First-principles data

crystal  symmetry  system  theory  remark  bulk elastic modulus [GPa]  experimental value
rock salt ZrN  Fm-3m  -  GGA-PBEsol  -  272  bulk modulus = 249 GPa (cubic rocksalt)
MgGa3  Pm-3m  -  rev-vdW-DF2  -  49  -
Co₂Ni₃Si₁₀  R-3m  -  MACE-MPA-0 (machine-learned potential)  -  179  -
ordered Si₀.₅Sn₀.₅  P-6m2  -  DFT-LDA  -  66  -
rock salt ScN  Fm-3m  -  GGA-PBEsol  -  214  bulk modulus = 221 GPa (powder, synchrotron XRD in a diamond anvil cell to 53.9 GPa)
Fe₆Co  C2/m  -  EAM (force field)  -  175  -
Ba₃Sn₂O₇  I4/mmm  -  rigid-ion Morse (force field)  -  117  -
Na₂NiO₂  I4/mmm  -  MACE-MPA-0 (machine-learned potential)  doubtful: it relaxed to a cell whose proportions differ from the given one's by over 8%  34  -
kappa-Fe₃AlC  -  -  GGA-PBEsol  doubtful  170  -
YSc₂AlN₄  Cm  -  PET-MAD-S 1.6 (machine-learned potential)  -  172  -
TiMo  Cmmm  -  PET-OMat-S (machine-learned potential)  -  171  -
YSc₂InN₄  I-4m2  -  PET-OMAD-S (machine-learned potential)  -  180  -
Al2PAs  Pmn21  -  PBE+D3(BJ)  -  80  -
Co₄Al₃Fe  P4/mmm  -  EAM (force field)  -  125  -
SiGe  P63/mmc  -  r²SCAN  -  81  -
Au₅CoSn₆  P-3m1  -  SevenNet-0 (machine-learned potential)  -  77  -
Ba₂TiTaO₆  P4/mmm  -  MACE-MPA-0 (machine-learned potential)  -  145  -
Ru₃Co₆Ni₅  P3m1  -  SevenNet-0 (machine-learned potential)  -  220  -
Hf₃Ge  Pm-3n  constrained to the Nb₃Ge lattice  GGA-PBE  -  204  -
ordered InSe₀.₅S₀.₅  R3m  -  PBE+D3  -  28  -
Sc₆AlN₇  C2/m  -  GGA-PBE  -  202  -
Ti  Fm-3m  -  GGA-PBEsol  -  117  Ti (hexagonal, P63/mmc): bulk modulus = 105 GPa
PbTiO₃  Pm-3m  at p = 5 GPa  GGA-PBEsol  -  213  PbTiO3 (tetragonal perovskite, P4mm) at ambient pressure: bulk modulus = 82.4 GPa (powder, 298 K, Birch-Murnaghan fit, K0' fixed at 4, diamond-anvil X-ray diffraction)
CrAsO₄  Cmcm  -  SevenNet-0 (machine-learned potential)  not the ground state  89  -